{"formula": "Sc7As2Te2", "sg": "Imm2, No. 44", "case": "(031) surface plane", "xc": "r²SCAN", "surface energy σ [J m⁻²]": 0.96}
{"formula": "Ca3MgTe4", "sg": "Cmmm", "xc": "HSE", "computed minimum vertical gap between the valence and conduction bands [eV]": 2.42, "computed band gap including spin-orbit coupling [eV]": 1.93}
{"formula": "K2ZrTe3", "sg": "P21/c, No. 14", "xc": "r²SCAN", "shear modulus [GPa]": 6, "Young's modulus [GPa]": 16}
{"formula": "Pd7Au5", "sg": "C2/m, No. 12", "case": "(11-4) surface plane", "xc": "r²SCAN", "surface energy σ [J m⁻²]": 1.30}
{"formula": "Cu8Ge", "sg": "I4/mmm, No. 139", "xc": "r²SCAN", "formation enthalpy [eV per atom]": 0.01}
{"formula": "Ag2SnTeS2", "sg": "Cmc21", "xc": "r2SCAN+rVV10", "net magnetization [Bohr magnetons per atom]": 0.00}
{"formula": "Rb3TlAu6Se5", "sg": "P-62c, No. 190", "xc": "r2SCAN+rVV10", "computed minimum vertical gap between the valence and conduction bands [eV]": 2.00}
{"formula": "BaSn2P2", "sg": "R-3m", "xc": "r2SCAN+rVV10", "formation enthalpy [eV per atom]": -0.53}
{"formula": "beta-niobium oxynitride", "xc": "G0W0 from r2SCAN (with r2SCAN's spin-orbit coupling added)", "computed Eg^dir (G0W0+SOC) [eV]": 2.66, "computed energy of the minimum direct gap above Eg in G₀W₀ with SO coupling [eV]": 0.17}
{"formula": "VCr", "sg": "Pm-3m", "xc": "r²SCAN", "shear modulus [GPa]": 67, "Young's modulus [GPa]": 173}
{"formula": "Ca3Mo2O7", "sg": "Cc", "xc": "r2SCAN+U", "net magnetization [Bohr magnetons per atom]": 0.00}
{"formula": "CaY2Ge4O12", "sg": "Cmme", "xc": "r²SCAN", "density [g/cm³]": 4.57, "ΔE vs. competing phases [meV/atom]": 14, "atomisation energy per atom [eV per atom]": 5.75}
{"formula": "NbPd6Ag", "sg": "P4/mmm, No. 123", "case": "(112) surface plane", "xc": "r²SCAN", "surface energy σ [J m⁻²]": 1.63}
{"formula": "Fe7Pt6", "sg": "R-3m, No. 166", "xc": "r²SCAN", "shear modulus [GPa]": 61, "Young's modulus [GPa]": 167}
{"formula": "ZnInGeAs3", "sg": "Cm, No. 8", "xc": "HSE06 with spin-orbit coupling", "HSE06 spin splitting at the conduction band minimum [meV]": 0.000, "HSE06 k-linear spin-splitting coefficient at the CBM [eV Å]": 0.22, "proportion of Rashba-type spin texture at the CB edge calculated with HSE06 [%]": 84, "HSE06 single-axis weight of the spin polarisation at the bottom of the conduction band [%]": 86, "HSE06 overall share of conduction-band-edge spins along a single axis [%]": 86, "valence-band-edge valley splitting calculated with HSE06 [meV]": 0.000}
{"formula": "YNiZn", "sg": "P-62m, No. 189", "xc": "r²SCAN", "density [g/cm³]": 6.69, "ΔE vs. competing phases [meV/atom]": 11, "atomisation energy per atom [eV per atom]": 3.83, "electronic DOS g(EF) [per eV per atom]": 0.75}
{"formula": "TiW2Re", "sg": "Immm", "xc": "r²SCAN", "incompressibility [GPa]": 277}
{"formula": "KScO2", "sg": "R-3m", "xc": "r²SCAN", "density [g/cm³]": 3.53, "ΔE vs. competing phases [meV/atom]": -108, "atomisation energy per atom [eV per atom]": 5.66, "experiment": "density 3.46 g/cm³ (α-NaFeO2 type, powder)"}
{"formula": "Bi2O2Se (bismuth oxyselenide)", "sg": "I4/mmm, No. 139", "xc": "r2SCAN+rVV10", "atomic volume [Å^3/atom]": 18.3, "experiment": "volume 18.49 Å³/atom (diffraction)"}
{"formula": "B33 ZrAl", "xc": "r²SCAN", "formation enthalpy [eV per atom]": -0.52, "experiment": "formation enthalpy -106 kJ/mol, or -0.5493 eV/atom (Knudsen effusion)"}
{"formula": "Na2Pb3Br8", "sg": "C2/m, No. 12", "xc": "r2SCAN+rVV10", "net magnetization [Bohr magnetons per atom]": 0.00}
{"formula": "AgPS", "sg": "Pnma, No. 62", "case": "Mg interstitial defect", "xc": "r2SCAN, against HSE06's band edges", "donor depth below Ec [eV]": 0.37, "depth of the deepest CTL from the closest band edge [eV]": 0.37}
{"formula": "Er5P4Se", "sg": "R-3m, No. 166", "xc": "r²SCAN", "weighted surface energy of the Wulff shape [J m⁻²]": 0.83, "fraction of the Wulff shape covered by the predominant {hkl} family [%]": 99, "equilibrium crystal shape (ECS) flatness": 1.002, "Wulff shape elongation": 1, "ECS sphericity": 0.81, "formation energy of a 5 nm nanoparticle [eV per atom]": -1.780}
{"formula": "LiVSi2O6", "sg": "C2/c, No. 15", "xc": "r2SCAN+U", "net magnetization [Bohr magnetons per atom]": 0.00}